Simulation summary

hcp Co (space group P6$_3$/mmc), spiral order, spins rotating in 90° steps | SOGGA | net spin moment: 0.00 μB/atom [observed: Co (P63/mmc): saturation moment per atom 1.71 μB]
CrGa$_{2}$TeO$_{8}$ (space group Cmmm, #65), +2.4% biaxial strain parallel to (001), zero out-of-plane strain | LAK | net spin moment: 0.17 μB/atom
CaFeSn (space group P4/nmm) | DFT-LDA (remark: doubtful: it relaxed to a cell whose proportions differ from the given one's by over 8%) | net spin moment: 0.00 μB/atom
MnIr$_2$Ge (space group Fm$\bar{3}$m) | GGA-PBEsol | net spin moment: 1.24 μB/atom
RbGdS2 (space group P63/mmc) | PBEsol+SOC | net spin moment: 1.74 μB/atom
TiV$_2$Mn (space group Fm$\bar{3}$m), constrained to the TiV$_2$Mo lattice | r2SCAN+SOC (remark: doubtful: the run may have ended in a false, metastable or unconverged electronic or spin state) | net spin moment: 0.28 μB/atom
Fe$_5$Co$_5$PtNi (space group Imm2), under biaxial strain of +0.5% in the (001) plane | GGA-PBEsol | net spin moment: 1.94 μB/atom
monoclinic Na₅TlFeO₄ (space group Cc, No. 9) | r2SCAN meta-GGA | net spin moment: 0.00 μB/atom
Zr$_4$FeCu$_3$ (space group P4/mmm) | r2SCAN meta-GGA | net spin moment: 0.27 μB/atom
CrTaF6 (space group P4/mmm), P4/mmm order with 33% unlike pairs | GGA-PBEsol (remark: doubtful) | net spin moment: 0.30 μB/atom
CoNi$_4$Ru$_2$Al$_4$ (space group P3m1), [11$\bar{2}$0]–[1$\bar{1}$00] shear strain: +2.25% | GGA-PBEsol | net spin moment: 0.11 μB/atom
C$_{10}$H$_{14}$FeN$_4$O$_{12}$ (space group P$\bar{1}$) | r2SCAN+rVV10 | net spin moment: 0.10 μB/atom
Fe$_2$Rh$_5$Si (space group Pbam) | optB88-vdW | net spin moment: 1.12 μB/atom
Ti3Au5 (space group P4/mmm) | mBEEF | net spin moment: 0.32 μB/atom
MnFe3Pt (space group I4mm) | r2SCAN meta-GGA | net spin moment: 2.51 μB/atom
MnPd$_2$In (space group Fm$\bar{3}$m) | r2SCAN meta-GGA | net spin moment: 1.11 μB/atom
Fe4Pt3Ag2 (space group C2/m) | BEEF-vdW | net spin moment: 1.41 μB/atom
CeCoAs$_2$ (space group P4/nmm), constrained to the CePdAs$_2$ lattice | r2SCAN meta-GGA | net spin moment: 0.38 μB/atom
Sr$_2$CoPd$_3$Ga$_4$ (space group P$\bar{4}$m2) | MS-PBEl | net spin moment: 0.12 μB/atom
RaMoF6 (space group R-3m) | PBEsol+SOC | net spin moment: 0.25 μB/atom
Cr$_5$Al$_2$CN$_2$ (space group R$\bar{3}$m), FM state | DFT-LDA | net spin moment: 0.40 μB/atom
Fe$_4$Pt$_3$Ni (space group Pmmm) | GGA-PBEsol | net spin moment: 1.61 μB/atom
LiFeSe$_2$ (space group I$\bar{4}$2d) | DFT-LDA (remark: not the ground state) | net spin moment: 0.23 μB/atom
CoPt2Zn (space group P4mm) | r2SCAN meta-GGA | net spin moment: 0.51 μB/atom